Computed values

Task: estimate the PBE+D3 result for rock-salt RbBr (Fm-3m).
Answer: speed of sound for longitudinal waves 2.61 km/s, speed of sound (shear) 1.42 km/s and Debye temperature (Θ_D) 129 K
In experiments on it, the longitudinal speed of sound is 2.58 km/s (B1, polycrystal), the transverse speed of sound is 1.37 km/s (B1, polycrystal) and the Debye temperature is 129 K (from elastic constants).

Task: estimate the vdW-DF2 result for CuAl2-type Zr₂Ni.
Answer: speed of sound for longitudinal waves 4.37 km/s, speed of sound (shear) 1.50 km/s and Debye temperature (Θ_D) 183 K
In experiments on it, the longitudinal speed of sound is 4.3 km/s (tetragonal CuAl2-type, 300 K, ultrasonic sound velocity), the transverse speed of sound is 1.801 km/s (tetragonal CuAl2-type, 300 K, ultrasonic sound velocity) and the Debye temperature is 228 K (polycrystal, 295 K, from elastic constants, from measured room-temperature speeds of sound).

Q: What does DFT (r2SCAN) give for α-zinc phosphide (No. 137)?
A: The speed of sound for longitudinal waves is 5.19 km/s, the speed of sound (shear) is 2.90 km/s and the Debye temperature (Θ_D) is 363 K.
Experiment gives it a longitudinal speed of sound of 5290 m/s, or 5.29 km/s (polycrystal, ultrasonic), a transverse speed of sound of 2501 m/s (polycrystal, ultrasonic) and a Debye temperature of 284 K (300 K).

Q: What does DFT (LDA) give for NaCl-type potassium bromide?
A: The speed of sound for longitudinal waves is 3.30 km/s, the speed of sound (shear) is 1.78 km/s and the Debye temperature (Θ_D) is 175 K.
Measurements on it find a longitudinal speed of sound of 3.075 km/s (isotropic speed), a transverse speed of sound of 1.685 km/s (NaCl structure, polycrystal, derived from elastic constants and density, VRH average) and a Debye temperature of 177 K (representative value).

Q: What does DFT-PBE give for CdI2-type nickel ditelluride?
A: The speed of sound for longitudinal waves is 3.19 km/s, the speed of sound (shear) is 1.70 km/s and the Debye temperature (Θ_D) is 189 K.

Q: What does vdW-DF-cx give for copper?
A: The speed of sound for longitudinal waves is 5.06 km/s, the speed of sound (shear) is 2.49 km/s and the Debye temperature (Θ_D) is 362 K.
Experimentally, it has a longitudinal speed of sound of 4759 m/s (293 K), a transverse speed of sound of 2260 m/s (mean value) and a Debye temperature of 343 K (low-temperature value).

Q: What does vdW-DF-cx give for layered perovskite distrontium ruthenate?
A: The speed of sound for longitudinal waves is 6.32 km/s, the speed of sound (shear) is 3.36 km/s and the Debye temperature (Θ_D) is 468 K.
When it is measured, the Debye temperature is 465 K (300 K, from elastic constants by resonant ultrasound spectroscopy).

Task: estimate the r2SCAN+rVV10 result for RbOs₂O₆ (No. 227).
Answer: speed of sound for longitudinal waves 5.88 km/s, speed of sound (shear) 3.42 km/s and Debye temperature (Θ_D) 465 K
In experiments on RbOs2O6 (Fd-3m), the Debye temperature is 230 K (beta-pyrochlore, powder, 1 K, calorimetric, specific heat).